Formula; Space group; Case; Method; Calculated bandgap energy [eV]; experiment
BaFe₂S₄; P6₃22; -2% [11-20] uniaxial strain; GGA-PBEsol; 0.39; -
SiO2; Cc; -; PBEsol+D3(BJ); 5.81; SiO2 (phase not stated): band gap = 9.0 eV (indirect)
AlB₃N₄; Imm2; -; PBE0; 4.65; -
TaNbMo2S8; Imm2; +2% biaxial strain in the (010) plane; r²SCAN; 0.00; -
ordered In₀.₅Al₀.₅N; Cm; Cm-ordered, unlike-pair fraction 54%; HSEsol; 2.42; In0.5Al0.5N (alloy, wurtzite, P63mc): optical gap = 2.56 eV (film, sputtered on sapphire, degenerate n-type 10^20-10^21 cm-3, Burstein-Moss shifted)
GaP; P6₃/mmc; at a pressure of 1.5 GPa; HSE; 0.71; GaP (phase not stated): band gap = 2.26 eV (indirect, p-type)
SnWO₅; Amm2; (010) plane strained biaxially by +2%, remaining dimensions unchanged; HSE03; 1.00; -
Ca4Al2TaNbO12; I4/mmm; -; HSE06@PBE; 3.31; -
IrAg; Cmmm; on the lattice of IrCu; r2SCAN+rVV10; 0.00; -
GeZr₃O₈; P-4m2; constrained to the HfZr₃O₈ lattice; GGA-PBE; 0.77; -
LuNbO₄; Cmmm; -; HSE06@PBE; 4.26; -
Ti₄CN₃; P4/mmm; +2% [001] uniaxial strain; GGA-PBEsol; 0.00; -
Al₂NP; Cm; -; HSE; 1.17; -
Gd₂CoTiO₆; Fm-3m; -; rev-vdW-DF2+U; 0.00; -
NaYBi₆; P4/mmm; (001)-plane biaxial strain: -3%; GGA-PBEsol; 0.00; -
Ti4VCN4; Immm; -1.5% biaxial strain in the (001) plane, other dimensions held; GGA-PBE; 0.00; -
CaTe; Fm-3m; on the lattice of PbTe; LDA; 1.44; unstrained CaTe (Fm-3m): optical gap = 4.1 eV
AlPO₄; I-4; (001)-plane biaxial strain: -0.75%; HSE06@PBE; 7.71; unstrained AlPO4 (phase not stated): optical gap = 8.1 eV
NaLaZr₂O₆; P4/mmm; -; BLYP; 3.15; -
rhombohedral LaGaO₃; -; -; HSE; 5.55; LaGaO3 (orthorhombic perovskite, Pnma): band gap = 4.4 eV
In₂AlN₃; P-3m1; at a pressure of 8 GPa; HSE06@PBE; 2.23; -
ordered Sn₁.₅Si₁.₅N₄; P-6; -; r²SCAN; 1.91; -
LaYB₆C₆; R3m; (0001)-plane biaxial strain: -1%; GGA-PBEsol; 0.00; -
CrTiZrN₃; Imm2; -; GGA-PBE; 0.00; -